First-principles data

Mg2ZnCdSSe3 in Cm was studied in GGA-PBEsol, where its V/N equals 24.8 Å³/atom.
Within HISS, MgNi2Te3 in P6322 is found to have a calculated electronic band gap of 0.00 eV.
Within r²SCAN, Zr$_{7}$TiN$_{8}$ in P4/mmm is found to have a cell length a of 6.433 Å and a c-axis lattice parameter of 4.554 Å.
Within r²SCAN, V8Rh in I4/mmm is found to have a DOS within ~0.4 eV of E$_{F}$ of 1.118 states/eV per atom.
Within r²SCAN, the GeSi$_{3}$C$_{3}$Sn (010) surface in Amm2 (13.8 Å thick) is found to have an electron work function of 4.92 eV.
the KInS (001) surface in Cmcm (6.0 Å thick) was studied in HSE, where its electron affinity (EA) equals 2.08 eV.
Within MS-PBEl, the LaRhP (110) surface in I4$_{1}$md (5.8 Å thick) (remark: doubtful: it includes the strain energy of another functional's geometry) is found to have a surface energy per unit area of 1.07 J/m^2.
A neutral Ge vacancy (site 1 of 3) in Ca2NbPt3Ge4 in P-4m2 (30-atom cell) was studied in HSE, where its DOS within ~0.4 eV of E$_{F}$ equals 0.369 states/eV per atom.
the NiCu$_{4}$Al$_{2}$ (11$\bar{2}$0) surface in R3m (4.0 Å thick) was studied in EV93, where its electron work function equals 4.05 eV.
Within HSE, a K dopant on a W site in WAlO$_{4}$ in Cmmm (on 1 of 4 sublattice sites) is found to have a substitutional energy of 5.28 eV.
A (110) film of TiCo2Si (about 8 Å thick, with Rh for the outermost Co) was studied in SOGGA (remark: doubtful), where its DOS within ~0.2 eV of E$_{F}$ equals 0.654 states/eV per atom and its max. atomic spin moment m$_{s}$ equals 0.636 μB.
A neutral Zr vacancy (site 3 of 3) in HfZr3P4 in P3m1 (32-atom cell, from the pure elements) was studied in HSE (remark: doubtful: it includes the strain energy of another functional's geometry), where its defect formation enthalpy ΔH$_{f}$ equals 4.29 eV.
The (010) surface of HfNb3CN2 in Imm2 (11.1 Å film) was studied in GGA-PBEsol, where its electron work function equals 3.35 eV.
Within HSE, In$_{6}$N$_{2}$PAs$_{3}$ in P1 is found to have a calculated energy of the lowest unoccupied state relative to the highest occupied state of 0.063 eV.
Within r2SCAN+D3(BJ), La2GeI2 in P-3m1 is found to have a cell length a of 4.478 Å, a c-axis lattice parameter of 10.90 Å, a crystal density of 5.301 g/cm3, an avg. NN distance r$_{NN}$ of 3.170 Å and a mean layer spacing of 10.90 Å. In experiments on it, a = 4.45, c = 10.868 Å.
Within r2SCAN+D3(BJ), an As dopant on a S site (next to 3 Ca and 3 Sb) in Ca$_{3}$Sb$_{2}$S$_{4}$Te$_{2}$ in R$\bar{3}$m (on 1 of 16 sublattice sites) is found to have a cell length a of 4.069 Å, a mean dopant-site bond length (CN = 6) of 2.915 Å and a change in average atomic volume of -0.059 %.